First-principles data

compound & space group & functional & atomic volume [Å^3/atom] & measured \\
\hline
NbPtTe5 & Cmcm & r2SCAN+rVV10 & 28 & - \\
Ti6GaAl5 & P2/m & r²SCAN & 16 & - \\
Cu3Sn4 & R-3m & r²SCAN & 20 & - \\
SrNb2Ir2 & I4/mmm & r²SCAN & 21 & - \\
BaCaMg & P4/nmm & r²SCAN & 45 & - \\
Pb4SnTeS4 & R3m & r2SCAN+rVV10 & 27 & - \\
VAsO4 & Pnna & r²SCAN & 12 & - \\
C14H16O4S & P-1 & r2SCAN+rVV10 & 9 & - \\
ScHfAg6 & Pmm2 & r²SCAN & 18 & - \\
vacancy-ordered double perovskite Cs2CrI6 & Fm-3m & r2SCAN+U+rVV10 & 40 & - \\
Ba8SrIn4N & I4/m & r²SCAN & 41 & - \\
Co5Ni6Ir & Immm & r²SCAN & 11 & - \\
AgHgBr3 & Cmc21 & r2SCAN+rVV10 & 29 & - \\
KWO(P2O7) & P21/c & r2SCAN+U & 14 & volume 14.34 Å³/atom (293 K, diffraction) \\
FeNiPt & Cm & r²SCAN & 13 & - \\
Ba8Al & I4/mmm & r²SCAN & 58 & - \\
K3Li2PbF9 & P-3m1 & r²SCAN & 14 & - \\
Ag3SeF & P21/c & r²SCAN & 18 & - \\
Cu6RhF12 & R-3 & r2SCAN+U & 12 & - \\
Sr4Au9Ga13 & P-6m2 & r²SCAN & 20 & - \\
Ti2TaPt3 & Imma & r²SCAN & 16 & - \\
BaPdAgAu & R3m & r²SCAN & 26 & - \\
C8H8Cu2Mo4N4O13 & P-1 & r2SCAN+rVV10 & 12 & - \\
ZrNi15Si4 & P4/mmm & r²SCAN & 11 & - \\
Ta8Nb3 & C2/m & r²SCAN & 18 & - \\
HfTaFe2 & P4/mmm & r²SCAN & 15 & - \\
LaIr3Al5 & Pnma & r²SCAN & 17 & - \\
LuPaO4 & P4/mmm & r²SCAN & 13 & - \\
NpCd11 & Pm-3m & r²SCAN & 23 & - \\
Ta3NbMo2 & P4/mmm & r²SCAN & 17 & - \\
LiNpO2(PO4) & P-1 & r2SCAN+U & 13 & - \\
AlSiPo & R-3m & r2SCAN+rVV10 & 29 & - \\